DFT results

We ran PBE+D3(BJ) on 1T-platinum diselenide (uniaxial strain ∥ [0001]: +2%) and found that its lowest zone-centre optic mode frequency (negative when imaginary) is 161.2 1/cm.

When MoS3SeW [#156] (shear strain of +6.75% between the [1-100] and [11-20] directions) is calculated with GFN1-xTB (tight binding), the E(ε) − E(0) is 17.19 meV/atom and the shearing stress (τ) is 4.587 GPa.

We ran r2SCAN meta-GGA on P4Si2Sr3 [#15] and found that its atomic volume is 25 Å³ per atom.

When Fe9NiPd2 [#123] is calculated with DFT (PBEsol), the formation energy per atom is 0.1 eV atom⁻¹.

We ran DFT (PBEsol) on a sheet of SnO and found that its E_vac − E_CBM is 3.0 eV.

When Ta2O5 (Amm2) is measured, the band gap is 4.0 eV (powder, diffuse reflectance). When tantala [#65] is calculated with HSE06@PBE, the computed direct band gap is 4.518 eV.

We ran PET-OMAD-S (machine-learned potential) on Cu2Sc [#139] (under an applied pressure of 5 GPa) (remark: without LO-TO splitting) and found that its maximum zone-center phonon frequency (no LO-TO splitting) is 284 1/cm.

When Al2Cu [#164] (uniaxial strain ∥ [1-100]: +0.5%) is calculated with DFT (PBE), the near-Fermi-level density of states (DOS, window half-width ≈ 0.2 eV) is 0.243 states/eV per atom and the mean Fermi velocity ⟨vF⟩ is 10.05 10⁵ m/s.

We ran DFT (PBEsol) on Ba2O12Ti3Zr2 [#148] (uniaxial strain ∥ [11-20]: +3%) and found that its E(ε) − E(0) is 6.645 meV/atom and its axial stress under uniaxial loading (tensile positive) is 5.723 GPa.

When O4TiV [#7] ((001)-plane biaxial strain: +2.25%) is calculated with DFT (PBE), the near-Fermi-level density of states (DOS, window half-width ≈ 0.4 eV) is 0.325 states/eV per atom, the spin polarization around the Fermi energy is 89.42 %, the highest spin magnetic moment among all atomic sites is 0.976 Bohr magnetons, the E(ε) − E(0) is 8.329 meV/atom and the direction-averaged in-plane stress σip (positive for tension) is 5.718 GPa.

When PtSiTi [#216] is calculated with optB88-vdW, the atomic volume is 17 Å³ per atom.

When niobium nitride [#194] (with the lattice vectors of HfN) is calculated with DFT-LDA (remark: doubtful), the mean Fermi velocity ⟨vF⟩ is 4.909 10⁵ m/s.

When a free-standing 2D crystal of zirconium nitride bromide (+1% in-plane biaxial strain) is calculated with DFT (PBEsol), the average distance from each atom to its closest neighbor is 2.379 Å, the thickness between the outermost atoms is 6.452 Å, the shortest center-to-vertex distance in the Zr coordination polyhedron is 2.132 Å and the first-shell Zr bond distance (max.) is 2.150 Å.

We ran r2SCAN meta-GGA on PtNiGeSi [Pm] and found that its near-Fermi-level density of states (DOS, window half-width ≈ 0.2 eV) is 0.340 states/eV per atom.

We ran DFT (PBE) on a free-standing 2D crystal of CO2Sn2 (+6% in-plane biaxial strain) and found that its ionisation energy is 6.8 eV.

Experimentally, AlP (F-43m) has a formation enthalpy of -39.8 kcal/mol, or -0.863 eV/atom (298 K). When wurtzite aluminum phosphide [#186] is calculated with r2SCAN meta-GGA, the formation energy per atom is -0.7 eV atom⁻¹.

In the lab, unstrained Bi2Te3 (R-3m) shows a band gap of 0.15 eV (300 K). When bismuth telluride [#166] ((0001)-plane biaxial strain: +1%) is calculated with r2SCAN+rVV10, the computed band gap is 0.6 eV.

When SSeSn [#186] is calculated with DFT-LDA, the near-Fermi-level density of states (DOS, window half-width ≈ 0.2 eV) is 0.368 states/eV per atom.

We ran rev-vdW-DF2 on MoSeTe [#187] ((0001)-plane biaxial strain: +2.4%) and found that its computed band gap is 0.3 eV.

When a free-standing 2D crystal of PtS4Sn (uniaxial Δa/a0 = +1%, with a the shortest lattice vector) is calculated with DFT-LDA, the electron effective mass is 0.49 m₀.

We ran PBE+D3(BJ) on ordered ReS1.25Se0.75 [#6] and found that its crystallographic density Dx is 8.708 g/cm^3, its average distance from each atom to its closest neighbor is 2.420 Å, its cell length a is 5.803 Å, its lattice parameter b is 3.062 Å, its c-axis length is 12.26 Å and its conventional unit cell angle β is 90.10 deg.

We ran LAK on Mo2N6WZr3 [#156] and found that its near-Fermi-level density of states (DOS, window half-width ≈ 0.4 eV) is 0.425 states/eV per atom.

When SnGeSiO6 [P2] is calculated with rigid-ion Morse (force field) (remark: without LO-TO splitting), the maximum zone-center phonon frequency (no LO-TO splitting) is 1050 1/cm.

When BaGaGeH [P3m1] (+4.5% biaxial strain in the (11-20) plane, other dimensions held) is calculated with DFT (PBE) (remark: doubtful), the average distance from each atom to its closest neighbor is 2.207 Å, the shortest center-to-vertex distance in the Ga coordination polyhedron is 1.777 Å and the first-shell Ga bond distance (max.) is 1.777 Å.